Calculated properties

monoclinic intermetallic TaNb10 (C2/m), at 15 GPa
functional: GGA-PBEsol
DOS near EF (about ±0.4 eV): 1.275 states/eV per atom

Sc3HfAg4 (P4/mmm)
functional: PET-OMat-S (machine-learned potential)
average volume per atom: 20.2 Å3/atom

tetragonal Ba2 Ca1 Cu2 O8 Tl2 (I4/mmm)
functional: PET-MAD-S 1.6 (machine-learned potential)
average volume per atom: 14.7 Å3/atom
expt.: volume = 14.52 Å³/atom (diffraction)

monoclinic indium niobium oxide InNbO4 (P2/c), +1.6% uniaxial strain along [100]
functional: r²SCAN
remark: doubtful
conduction-band effective mass: 1.12 m_0

hexagonal intermetallic CaAl2Bi2 (P6_3/mmc)
functional: LDA
formation energy: -0.25 eV/atom

CoRuNi16 (C2/m), on the lattice of CoRuCu16
functional: GGA-PBEsol
⟨dNN⟩: 2.512 Å
mean bond length between the Ni site and its 12 nearest neighbours: 2.529 Å

tetragonal Ge7 Si1 (P-4m2), -2.4% biaxial strain in the (001) plane
functional: GFN1-xTB (tight binding)
average volume per atom: 23.5 Å3/atom

orthorhombic Ge1 Li1 N1 (Pnma)
functional: GGA-PBEsol
average volume per atom: 24.8 Å3/atom